Calculated properties

Within DD-RSH-CAM with spin-orbit coupling, AgAlTe4Zn2 in I-42m, No. 121 is found to have a calculated DD-RSH-CAM minimum direct gap minus fundamental gap of 0.00 eV. Within r2SCAN meta-GGA, V5Mn4Os in P4/mmm (no spin) is found to have a ΔHf of -0.2 eV/atom. Within HSE06 hybrid DFT, Hg3S2Se in Cc, No. 9 is found to have a calculated min. direct gap of 0.17 eV and a calculated E_gap with SO coupling of 0.14 eV. Within r2SCAN meta-GGA, SnTaTi2 in Fm-3m, No. 225 is found to have a mass density of 9.21 g cm⁻³, an E_hull (compound itself excluded from the hull) of 83 meV atom⁻¹, a cohesive energy (E_coh) of 5.36 eV/atom and a DOS at EF of 0.90 per eV per atom. Li5TaO5 in C2/m was studied in r2SCAN meta-GGA, where its ΔHf equals -2.5 eV/atom. CaNbF6 in R-3m was studied in r2SCAN meta-GGA (remark: the magnetic order is undecided), where its magnetic moment equals 0.1 μB per atom. Within r2SCAN meta-GGA, AlHfRh2 in I4/mmm, No. 139 is found to have a mass density of 11.14 g cm⁻³, an E_hull (compound itself excluded from the hull) of -38 meV atom⁻¹, a cohesive energy (E_coh) of 6.30 eV/atom and a DOS at EF of 0.27 per eV per atom. Within r2SCAN meta-GGA, a neutral N vacancy defect (Vac_N) in HfN3Y2 in P-3m1, No. 164 is found to have a total magnetic moment difference (cell with one vacancy minus perfect cell) of 0.00 μ_B. Ge4Hf2Ti3 in P2_1/c, No. 14 was studied in r²SCAN+rVV10, where its ΔHf equals -0.8 eV/atom. Within r²SCAN+rVV10, the (101) surface plane of Al2HgTe4 in I-4, No. 82 is found to have a surface energy σ of 0.5 J/m². Within a hybrid's calculation of manganese's light (HSE06 ΔSCF on r²SCAN+U's structure, scaled to measurement), TlZnF3 in Pm-3m is found to have a luminescence energy of divalent manganese of 2.248 eV. Within r2SCAN meta-GGA, CdGaSbTe in R3m (remark: no self-trapped carrier was found) is found to have an EST(h⁺) of 0.00 eV. B2C2Mg in Ibam, No. 72 (ISPIN = 1) was studied in HSE06 hybrid DFT, where its cell volume per atom equals 9 Å^3/atom. Within HSE06 hybrid DFT, Sc2Ti2O7 in C2/m is found to have a calculated min. direct gap of 5.57 eV. Within r²SCAN+rVV10, Ba3H5I in R3m is found to have a mass density of 4.41 g cm⁻³, an E_hull (compound itself excluded from the hull) of 65 meV atom⁻¹ and a cohesive energy (E_coh) of 3.08 eV/atom. Within r2SCAN meta-GGA, Mn2RhGe3 in Cmmm is found to have a ΔHf of -0.2 eV/atom.